Calculated properties

The (111) surface of cubic NiAl₃ (Pm3̄m) (film 8.9 angstroms in thickness) was studied in r2SCAN+rVV10, where its electron work function equals 4.25 eV.

tetragonal CdTeMoO₆ (P4̄2₁m) was studied in PET-OMat-S+D3(BJ) (machine-learned potential), where its V/N equals 14.2 Å³ per atom. As measured, it has a volume of 14.05 Å³/atom (diffraction).

The (101̄0) surface of hcp Hf (P6₃/mmc) (film 13.7 angstroms in thickness) was studied in DFT (PBEsol), where its average nearest-neighbor distance equals 3.052 Å, its vertical distance between the film's topmost and bottommost nuclei equals 11.63 Å and its minimum interatomic distance equals 3.033 Å.

Within DFT-LDA, Se substituting for Te (site 4 of 5) in Y2Te5 (P21/m) (1 in 20) is found to have an average DOS within approximately ±0.4 eV of the Fermi level of 0.221 states/eV per atom.

Within DFT (PBE), orthorhombic VNb₃O₈ (C222) is found to have a formation energy of -2.41 eV atom⁻¹.

V_As (q = 0) (site 4 of 4) in trigonal AlGa₃As₄ (P3m1) (32-atom host supercell) was studied in DFT (PBEsol) (remark: doubtful), where its cell spin magnetic moment equals 0.206 μ_B and its largest on-site spin moment equals 0.017 μ_B.

A sheet of 2H-TaS2 (P63/mmc) (1 layer) was studied in vdW-DF-cx, where its average DOS within approximately ±0.2 eV of the Fermi level equals 0.757 states/eV per atom.

Within SCC-DFTB (tight binding), the (111) surface of 3C-Ag (film 14.4 angstroms in thickness) is found to have a surface formation energy of 1.04 J m-2. In the lab, Ag (Fm-3m) shows a mean surface energy of 1.14 J/m² (crystal-vapor).

Within DFT-LDA, As_S in tetragonal Li₂NaPS₄ (I4̄) (on 1 of 16 sublattice sites) is found to have a cell spin magnetic moment of 1 μ_B and a largest on-site spin moment of 0.322 μ_B.

Within rVV10, Au_Ta in body-centered cubic Ta (on 1 of 32 sublattice sites) (remark: doubtful: it includes the strain energy of another functional's geometry) is found to have a substitutional energy of -0.13 eV.

Within DFT (PBEsol), Al_Pt (q = 0) in β-AlPt (32-atom host supercell) is found to have an average displacement of first-nearest-neighbor atoms away from the defect site of 0.088 Å and a largest displacement of a host atom of 0.185 Å.

Within SevenNet-0 (machine-learned potential), orthorhombic Nb₂TiC₃ (Immm) is found to have a transverse sound velocity v_t of the polycrystalline aggregate of 4.405 km/s and a Debye temperature from elastic constants of 658.1 K.